Calculated properties

- C6H10Cl4N4Sn (space group P-1): HSE06+D3 theoretical minimum vertical band gap 2.568 eV
- Rb₂CaMgSb₂ (space group P4̄m2, tetragonal), +0.5% uniaxial strain along [001]: HSE06 theoretical minimum vertical band gap 1.802 eV, ΔE vs. the undeformed cell 0.062 meV per atom, uniaxial normal stress (compression negative) 0.113 GPa
- silicon diselenide (space group Ibam, orthorhombic): SCAN0 theoretical minimum vertical band gap 4.023 eV
- Al₄SnSiTe₂ (space group I4̄, tetragonal), on the lattice of Al4SnSiSe2: mBJ theoretical minimum vertical band gap 1.360 eV
- Hf4SnS7Se3 (space group P3m1), +2.4% uniaxial strain along [11-20]: HSE06+D3 theoretical minimum vertical band gap 2.048 eV, ΔE vs. the undeformed cell 5.158 meV per atom, uniaxial normal stress (compression negative) 2.930 GPa
- BeZn₃Te₄ (space group I4̄2m, tetragonal): HSE06 theoretical minimum vertical band gap 2.662 eV
- molybdenum trioxide (space group Cmcm, orthorhombic), +2% uniaxial strain along [100]: rev-vdW-DF2 (remark: doubtful: the gap is so narrow that the bands may be crossed or inverted) theoretical minimum vertical band gap 0.826 eV; vs measured: MoO3 (orthorhombic alpha-MoO3, Pnma): smallest direct gap = 3.2 eV (nanostructure, diffuse reflectance spectroscopy)
- ScInGaAlO₆ (space group R3, rhombohedral): HSE06 (remark: doubtful: the cell isn't fully relaxed) theoretical minimum vertical band gap 4.491 eV
- Pb₃CdSe₄ (space group Amm2, orthorhombic), at 1 GPa: TASK theoretical minimum vertical band gap 1.504 eV
- C2H8N6NiS2 (space group P21/c), at 1 GPa: optB88-vdW theoretical minimum vertical band gap 1.615 eV
- Ba2HfOS3 (space group Immm), +1% biaxial strain in the (001) plane: evGW0@r2SCAN theoretical minimum vertical band gap 3.265 eV
- zinc metastannate (space group P4/mbm, tetragonal): HSE06 theoretical minimum vertical band gap 2.355 eV, median photon energy of the optical transitions 8.917 eV; vs measured: ZnSnO3 (R-3): optical gap = 3.7 eV (at an unstated temperature, by optical absorption)
- Rb₂KAg₃Sb₂ (space group R3̄m, rhombohedral): evGW@r2SCAN theoretical minimum vertical band gap 2.151 eV
- InAlSe₃ (space group Cmc2₁, orthorhombic), -1.5% biaxial strain in the (010) plane: DD-RSH-CAM theoretical minimum vertical band gap 2.657 eV
- C8H6Br4 (space group P-1): PBE0 theoretical minimum vertical band gap 4.818 eV
- AuCuF₆ (space group R3̄, rhombohedral): r2SCAN (remark: doubtful: the gap is so narrow that the bands may be crossed or inverted) theoretical minimum vertical band gap 0.338 eV